First-principles data

1. Cs3HgBr5 (I4/mcm, No. 140): r2SCAN+rVV10 average volume per atom 39.0 Å³ per atom [experiment: Cs3HgBr5 (Pnma): volume = 40.47 Å³/atom (diffraction)]
2. Ni2SiP (Pmn2_1, No. 31): PBEsol average volume per atom 11.8 Å³ per atom
3. CaBeSi (P63/mmc): r2SCAN+rVV10 average volume per atom 18.9 Å³ per atom
4. Tl2(BH4)Cl (R3m, No. 160): vdW-DF-cx average volume per atom 17.4 Å³ per atom
5. Cs2Hg3S4 (Ibam): r2SCAN+rVV10 average volume per atom 29.0 Å³ per atom [experiment: volume = 29.19 Å³/atom (293 K, diffraction)]
6. PbI2 (Pnma): r2SCAN+rVV10 average volume per atom 38.2 Å³ per atom [experiment: PbI2 (R-3m): volume = 41.84 Å³/atom (diffraction)]
7. Na4WMo3O14 (P2_1, No. 4): r2SCAN+rVV10 average volume per atom 12.1 Å³ per atom
8. Li2NiGa (F-43m): PBEsol average volume per atom 12.2 Å³ per atom
9. rocksalt stannous selenide (Fm-3m, No. 225): vdW-DF-cx average volume per atom 26.7 Å³ per atom [experiment: volume = 27.27 Å³/atom (diffraction)]
10. CaBeC (Pnma, No. 62): r2SCAN+rVV10 average volume per atom 13.7 Å³ per atom
11. ScTaS4 (P2/m, No. 10): vdW-DF3-opt2 average volume per atom 20.6 Å³ per atom
12. LiCuI2 (I-42d, No. 122): r²SCAN average volume per atom 29.9 Å³ per atom
13. LiBiS2 (I4_1/amd, No. 141): r²SCAN average volume per atom 21.6 Å³ per atom
14. LaBN (Cmcm, No. 63): r²SCAN average volume per atom 14.3 Å³ per atom
15. GaGe2Te (P-3m1, No. 164): r2SCAN+D4 average volume per atom 26.5 Å³ per atom
16. LiBaHfO2N (Cmcm, No. 63): r2SCAN+rVV10 average volume per atom 13.4 Å³ per atom
17. wurtzite-stannite Cu2CdSiS4: r2SCAN+rVV10 average volume per atom 18.9 Å³ per atom [experiment: volume = 19.24 Å³/atom (diffraction)]
18. CuGaSi2As4 (P-42c, No. 112): HSE06 average volume per atom 21.2 Å³ per atom
19. Ni2PdBe2 (I4/mmm, No. 139): r²SCAN average volume per atom 10.0 Å³ per atom
20. LiAl7Si2N10 (P2_1, No. 4): r²SCAN average volume per atom 10.1 Å³ per atom
21. Hf17Pd17Sn16H4 (I-4): r²SCAN average volume per atom 19.9 Å³ per atom
22. Mn2Pt2Si (I4/mmm, No. 139): r²SCAN average volume per atom 14.4 Å³ per atom
23. RbAlS8 (I-4, No. 82): r2SCAN+rVV10 average volume per atom 28.6 Å³ per atom
24. Y2ZrO5 (P-1, No. 2): LDA average volume per atom 12.9 Å³ per atom